Q: What does PET-OMat-S (machine-learned potential) give for orthorhombic In$_{2}$NiLa in #65?
A: The atomic volume is 24 Å³/atom.

Task: estimate the GGA-PBEsol result for monoclinic AlInCu$_{2}$O$_{4}$ in #10.
Answer: atomic volume 12 Å³/atom

Task: estimate the MACE-MPA-0+D3(BJ) (machine-learned potential) result for In₂GaAlO₆ in P6̄m2 (-0.8% strain applied along the [0001] axis).
Answer: atomic volume 11 Å³/atom

Q: What does GGA-PBEsol give for monoclinic Ga$_{4}$AsSb$_{3}$ in #8?
A: The atomic volume is 27 Å³/atom.

When AsF5 (P63/mmc) at ambient pressure is measured, the volume is 15.42 Å³/atom (diffraction).
Q: What does DFT-LDA give for tetragonal AsF$_{5}$ in #87 (at 1.5 GPa)?
A: The atomic volume is 11 Å³/atom.

Q: What does GGA-PBEsol give for Ba2ZrTiO6 in P4/mmm?
A: The atomic volume is 14 Å³/atom.

Q: What does MACE-MPA-0+D3(BJ) (machine-learned potential) give for orthorhombic Sc$_{4}$YN$_{5}$ in #71?
A: The atomic volume is 12 Å³/atom.

Q: What does PET-OMat-S (machine-learned potential) give for CoRuGeSi in P21?
A: The atomic volume is 13 Å³/atom.

Task: estimate the optB88-vdW result for hexagonal Ga$_{2}$Sr in #191 (-1.5% strain applied along the [1-100] axis).
Answer: atomic volume 26 Å³/atom

Q: What does EAM (force field) give for W6PtAl in Pm-3?
A: The atomic volume is 17 Å³/atom.

Q: What does r²SCAN give for PtPdSi2 in Pm?
A: The atomic volume is 15 Å³/atom.

Experiment gives AuZn (Pm-3m) a volume of 16.23 Å³/atom (diffraction).
Q: What does DFT-LDA give for B2 AuZn in Pm-3m?
A: The atomic volume is 15 Å³/atom.